First-principles data

We ran revPBE on cubic ZrO₂ and found that its volume is 11.3 Å³/atom. Experimentally, it has a volume of 11.34 Å³/atom (diffraction).
We ran PBE on layered monoclinic GeS₂ (remark: it relaxed far from the starting structure) and found that its volume is 31.8 Å³/atom. Measurements on it find a volume of 25.78 Å³/atom (diffraction).
When Pb₄V₂O₄(Se₂O₅)(SeO₃)₄ (No. 43) is calculated with MS2, the volume is 15.3 Å³/atom. Experimentally, it has a volume of 15.07 Å³/atom (296 K, diffraction).
When anglesite (PbSO₄) is calculated with optB86b-vdW, the volume is 13.3 Å³/atom.
When RbY(TeO₃)₂ (No. 62) is calculated with rVV10, the volume is 18.0 Å³/atom. Experimentally, RbY(TeO3)2 (Pnma) has a volume of 17.90 Å³/atom (298 K, diffraction).
When pyrite-type MnTe₂ is calculated with r2SCAN+D3 (remark: D3 may have made this false), the volume is 27.2 Å³/atom. When it is measured, the volume is 27.89 Å³/atom (diffraction).
We ran RPBE on Th3P4-type La₃S₄ and found that its volume is 24.6 Å³/atom. As measured, it has a volume of 23.52 Å³/atom (diffraction).
When gamma′-Fe₄N is calculated with PBE, the volume is 10.9 Å³/atom. Experiment gives Fe4N (P-43m) a volume of 10.89 Å³/atom (diffraction).
We ran revPBE on olivine LiMgPO₄ and found that its volume is 10.7 Å³/atom. As measured, it has a volume of 10.05 Å³/atom (diffraction).
We ran HSEsol on AgGaTe₂ (No. 122) and found that its volume is 29.7 Å³/atom. Measurements on it find a volume of 29.51 Å³/atom (diffraction).
We ran optB86b-vdW on CsSc(SeO₃)₂ (No. 62) and found that its volume is 17.0 Å³/atom. In experiments on it, the volume is 17.12 Å³/atom (298 K, diffraction).
When AlB2-type TbB₂ is calculated with PET-OMat (a learned potential that was trained on PBE), at its own relaxed structure and not DFT's, the volume is 12.3 Å³/atom. Experiment gives it a volume of 12.20 Å³/atom (diffraction).
When Ag2VI3O11 (Pbca) is calculated with BLYP, the volume is 16.9 Å³/atom.
When akimotoite (MgSiO₃) is calculated with rev-vdW-DF2, the volume is 8.9 Å³/atom. As measured, it has a volume of 8.75 Å³/atom (diffraction).
When Ba₂V₂Te₂O₁₁ (No. 11) is calculated with rVV10, the volume is 16.5 Å³/atom. Experimentally, it has a volume of 16.18 Å³/atom (293 K, diffraction).
When C15 CaAl2 (Fd-3m) is calculated with BLYP, the volume is 22.2 Å³/atom. As measured, CaAl2 (Fd-3m) has a volume of 21.49 Å³/atom (diffraction).